{"formula": "wolframite-type ZnWO4", "xc": "phonons at Γ and the response to a field (r2SCAN+U)", "total (electronic + ionic) dielectric constant passed to AMSET": 17.8, "effective polar phonon energy [meV]": 63}
{"formula": "Th2Ge3Sb", "sg": "Cmmm", "xc": "the Boltzmann equation for a metal (r2SCAN, scaled by Ziman's formula, with PBEsol's spin-orbit correction)", "ρph(77 K) from Ziman's formula (r2SCAN, with any SOC correction) [micro-ohm cm]": 5.37}
{"formula": "Li3DyP2", "sg": "P-3m1", "xc": "r2SCAN", "bulk elastic modulus [GPa]": 66}
{"formula": "Rb2CdGeTe4", "sg": "I-42m", "xc": "r2SCAN+rVV10", "enthalpy of formation [eV/atom]": -0.73}
{"formula": "Nb2MoO6", "sg": "P2/c", "xc": "r2SCAN+U", "remark": "the magnetic order is undecided", "magnetic moment [μ_B/atom]": 0.00}
{"formula": "cubic In2Ge2O7", "xc": "r2SCAN", "lattice thermal conductivity along the a axis at 300 K from the Boltzmann transport equation with r2SCAN [W m⁻¹ K⁻¹]": 2.62, "lattice thermal conductivity along the b axis at 300 K (BTE, r2SCAN) [W m⁻¹ K⁻¹]": 2.62, "lattice thermal conductivity κL in the c direction at 300 K from the phonon BTE with the r2SCAN functional [W m⁻¹ K⁻¹]": 2.62, "r2SCAN BTE mean free path Λ50 at 50% thermal conductivity accumulation at 300 K [nm]": 6.6, "isotopically pure average lattice thermal conductivity at 300 K (r2SCAN, BTE) [W m⁻¹ K⁻¹]": 2.63, "proportion of heat-carrying phonon scattering due to four-phonon interactions in an r2SCAN BTE calculation at 300 K [%]": 18.0}
{"formula": "SrPdTeO6", "sg": "P-31c", "case": "temperature: 300", "xc": "r2SCAN+rVV10", "lattice contribution to the thermal conductivity at 300 K, maximized over direction (Boltzmann equation, r2SCAN functional) [W m⁻¹ K⁻¹]": 11.69, "isotopically pure average lattice thermal conductivity at 300 K (r2SCAN, BTE) [W m⁻¹ K⁻¹]": 9.55, "proportion of heat-carrying phonon scattering due to four-phonon interactions in an r2SCAN BTE calculation at 300 K [%]": 3.9, "r2SCAN BTE mean free path Λ50 at 50% thermal conductivity accumulation at 300 K [nm]": 30.9, "lattice thermal conductivity along the a axis at 300 K from the Boltzmann transport equation with r2SCAN [W m⁻¹ K⁻¹]": 11.69, "lattice thermal conductivity along the b axis at 300 K (BTE, r2SCAN) [W m⁻¹ K⁻¹]": 11.69}
{"formula": "Pb2In3Cl7", "sg": "Cmc21", "case": "(100) facet", "xc": "r2SCAN", "ionization potential [eV]": 6.00}
{"formula": "CuV2O6", "sg": "P-1", "xc": "r2SCAN", "shear modulus G [GPa]": 30, "elastic modulus (E) [GPa]": 73}
{"formula": "ScNiIrSi3", "sg": "I4/mmm", "xc": "r2SCAN", "bulk elastic modulus [GPa]": 169}
{"formula": "ZnGeO3 ilmenite", "xc": "an optimally tuned hybrid with spin-orbit coupling", "calculated E_gap [eV]": 5.18}
{"formula": "Zn2SnGeAs4", "sg": "I-4", "xc": "strained cells' levels (r2SCAN, without spin-orbit coupling)", "deformation potential Ξ of the conduction band [eV]": 7.2}
{"formula": "Y3Zr2N4", "sg": "C2/m", "case": "spin-orbit: if heavy", "xc": "r2SCAN", "r2SCAN resistivity of a square wire of width 8 nm at 300 K, including any spin-orbit correction [micro-ohm cm]": 68.4}
{"formula": "wurtsalt ZnZrN2", "sg": "P3m1", "xc": "r2SCAN", "lattice thermal conductivity along the a axis at 300 K from the Boltzmann transport equation with r2SCAN [W m⁻¹ K⁻¹]": 8.28, "lattice thermal conductivity along the b axis at 300 K (BTE, r2SCAN) [W m⁻¹ K⁻¹]": 8.28, "lattice thermal conductivity κL in the c direction at 300 K from the phonon BTE with the r2SCAN functional [W m⁻¹ K⁻¹]": 7.34, "r2SCAN BTE mean free path Λ50 at 50% thermal conductivity accumulation at 300 K [nm]": 20.9, "isotopically pure average lattice thermal conductivity at 300 K (r2SCAN, BTE) [W m⁻¹ K⁻¹]": 8.15, "proportion of heat-carrying phonon scattering due to four-phonon interactions in an r2SCAN BTE calculation at 300 K [%]": 9.8}
{"formula": "Ca2BiO2(AsO4)", "sg": "Cmc21", "xc": "r2SCAN+rVV10", "atomic volume [Å3/atom]": 14.4, "observed": "volume 14.75 Å³/atom (diffraction)"}
{"formula": "HfNbP", "sg": "P-62m", "xc": "r2SCAN", "bulk elastic modulus [GPa]": 185}